Simulation summary

When Ru<sub>4</sub>PtNi (Cmmm) is calculated with PBEsol+SOC, the DOS within ~0.2 eV of E<sub>F</sub> is 0.973 states/eV per atom.

When NaZnP (P6<sub>3</sub>/mmc) is calculated with MACE-MPA-0 (machine-learned potential), the C<sub>44</sub> is 18.32 GPa, the Poisson's ratio (Hill) is 0.259, the v<sub>L</sub> (polycrystal) is 4.949 km/s, the v<sub>t</sub> (polycrystal) is 2.822 km/s and the θ<sub>D</sub> from elastic constants is 340.6 K.

When InGaN<sub>2</sub> (Pmn2<sub>1</sub>) is calculated with hybrid DFT (HSE06), the computed VBM–CBM gap is 1.5 eV. In the lab, In0.5Ga0.5N (alloy, wurtzite, P63mc) shows a band gap of 1.75 eV (film, 295 K, optical absorption).

We ran PET-OMAD-S (machine-learned potential) on Cd3SnS4 (P4/mmm) and found that its isotropic shear modulus μ (Hill approximation) is 31.38 GPa, its polycrystalline Young's modulus (Hill) is 82.17 GPa, its C<sub>11</sub> is 108.4 GPa, its C<sub>12</sub> is 60.19 GPa, its C<sub>13</sub> is 43.44 GPa and its C<sub>33</sub> is 135.7 GPa.